Simulation summary

crystal & space group & system & theory & remark & atomic volume [Å^3/atom] & lab value \\
\hline
InB3N2As2 & Amm2 & - & GFN1-xTB (tight binding) & doubtful: it relaxed to a cell whose proportions differ from the given one's by over 8% & 14.2 & - \\
ordered VSe$_{1.25}$S$_{0.75}$ & Cm, #8 & - & r2SCAN+D3(BJ) & - & 19.7 & - \\
Ni5 Re1 & P$\bar{6}$2m, #189 & - & PET-OMat-S (machine-learned potential) & - & 11.4 & - \\
Cu1 Ga1 Mg4 & I422, #97 & - & HSE12 & - & 19.3 & - \\
ordered Ti$_3$Al$_{0.5}$In$_{0.5}$N & Fm$\bar{3}$m, #225 & - & LAK & - & 14.7 & - \\
As5 Mo6 P1 & P$\bar{6}$2m, #189 & - & WC & - & 15.7 & - \\
AgInSe2 & R-3m & +0.75% uniaxial strain along [1-100] & DFT (LDA) & - & 21.2 & unstrained AgInSe2 (I-42d): volume = 27.27 Å³/atom (diffraction) \\
Ag1 Cu1 Sn1 Zr1 & F$\bar{4}$3m, #216 & - & MACE-MPA-0 (machine-learned potential) & - & 18.5 & - \\
2H-SnS2 & P-3m1 & - & r2SCAN+rVV10 & - & 23.1 & - \\
Mg4 Ni1 Rh1 & I422, #97 & - & DFT (LDA) & - & 16.9 & - \\
Co1 Mg4 & I4/m, #87 & - & DFT (r2SCAN) & - & 18.4 & - \\
Ga1 Sb3 Zr2 & P$\bar{4}$m2, #115 & - & OFR2 & - & 22.1 & - \\
SrCuBi & I41md & - & HISS & - & 28.3 & - \\
D022 TaPd3 & I4/mmm & +3.6% uniaxial strain along [100] & PET-MAD-S 1.6 (machine-learned potential) & - & 15.3 & unstrained TaPd3 (I4/mmm): volume = 15.01 Å³/atom (diffraction) \\
Ga1 Lu2 Ni2 & Immm, #71 & - & SevenNet-l3i5 (machine-learned potential) & - & 17.7 & - \\
Cu2ZnGeTe3S & Cm & +1.2% uniaxial strain along [010] & DFT (r2SCAN) & - & 24.9 & - \\
Ag1 Ba2 Co1 N1 & P4/mmm, #123 & - & DFT (r2SCAN) & - & 23.7 & - \\
Al2 B1 P3 & P3m1, #156 & at 6 gigapascals & PET-OMat-S (machine-learned potential) & - & 16.8 & - \\
ordered Mg$_{0.5}$Cd$_{0.5}$Se & Cm, #8 & - & SOGGA & - & 26.9 & - \\
Al3 Au2 Hf1 Pt1 Ti2 & Amm2, #38 & - & DFT-PBEsol & - & 16.8 & - \\
Al1 Cu1 Pt1 Zr1 & F$\bar{4}$3m, #216 & - & HISS & - & 15.8 & - \\
S2 Ti1 & I4$_1$/amd, #141 & - & DFT (r2SCAN) & - & 20.1 & S2 Ti1 (C2/m): volume = 39.12 Å³/atom (diffraction) \\
Cu5 Pt1 & P2/m, #10 & - & SevenNet-l3i5 (machine-learned potential) & - & 12.5 & - \\
Au1 Mg1 Si2 Sr1 & F222, #22 & - & PET-OMat-S (machine-learned potential) & - & 20.7 & - \\
RuSn & P213 & - & HISS & - & 16.7 & - \\
Bi2 Sn1 Te4 & R$\bar{3}$m, #166 & - & rVV10 & - & 35.5 & - \\
4H-ZnS & P63mc & +1% uniaxial strain along [0001] & BEEF-vdW & - & 20.6 & unstrained ZnS (4-layer polytype, P63mc): volume = 19.81 Å³/atom (diffraction) \\
B2 PdCu & - & (111)-plane biaxial strain: -1% & DFT (r2SCAN) & - & 13.1 & unstrained PdCu (Pm-3m): volume = 13.34 Å³/atom (diffraction) \\
MgZrO3 & Imma & - & hybrid DFT (HSE06) & - & 11.8 & - \\
As1 C2 Hf4 Te1 & P$\bar{6}$m2, #187 & - & optB88-vdW & - & 16.8 & - \\
CrVO4-type InPO$_4$ & - & - & DFT (r2SCAN) & - & 12.2 & volume = 11.75 Å³/atom (diffraction) \\
rhombohedral BaTiO$_3$ & R3m, #160 & +2.25% [11$\bar{2}$0] uniaxial strain & optB86b-vdW & - & 13.1 & unstrained BaTiO3 (R3m): volume = 12.84 Å³/atom (diffraction) \\